Compound; Space group; System; lab value; Functional; Result
As1 S3 Sc4; R-3m, No. 166; -; -; r2SCAN+rVV10; "shear modulus 64 GPa; Young's modulus 158.8 GPa"
scheelite HfGeO4; -; -; -; hybrid DFT (HSE06); calculated least direct gap 6.40 eV
In5Se6; C2/m; -; -; r2SCAN+rVV10; bulk modulus 51 GPa
C2 Cu1 K2 O6; Fdd2, No. 43; -; volume = 14.11 Å³/atom (diffraction); DFT (r2SCAN); volume 14.0 Å³ per atom
La1 S2 Tl1 (0001); R-3m, No. 166; -; -; DFT (r2SCAN); ionization potential 4.83 eV
cubic LiRhO2; -; -; -; hybrid DFT (HSE06); net magnetic moment 0.00 μB per atom
Cd1 Eu3 O1; Pm-3m, No. 221; -; -; DFT (r2SCAN); bulk modulus 47 GPa
Ni7 Pd1 (110); Fm-3m, No. 225; -; -; DFT (r2SCAN); surface energy 2.26 J/m²
chalcopyrite ZnSnAs2 (116); I-42d, No. 122; -; -; DFT (r2SCAN); surface energy 0.74 J/m²
H6 Na2 Nb1; P-62m, No. 189; -; -; DFT (r2SCAN); "shear modulus 24 GPa; Young's modulus 62 GPa"
Cl1 Te1; C2/m, No. 12; -; -; diffusion Monte Carlo on cohesion (with LDA's fixed nodes, against r2SCAN+rVV10); correction by diffusion Monte Carlo to the cohesive energy -0.20 eV per atom
F6 K1 Rb2 Sb1; Fm-3m, No. 225; -; -; DFT (r2SCAN); net magnetic moment 0.00 μB per atom
TiPd2; I4/mmm; (001) surface; -; DFT (r2SCAN); work function 4.60 eV
Mn2Pt5Ga; Pbam; (010) surface; -; DFT (r2SCAN); surface energy 1.89 J/m²
Al2 Fe3 Ge1 (11-22); P6_3/mmc, No. 194; -; -; DFT (r2SCAN); surface energy 1.67 J/m²
Fe5 Ge1; P4/mmm, No. 123; -; -; DFT (r2SCAN); net magnetic moment 2.16 μB per atom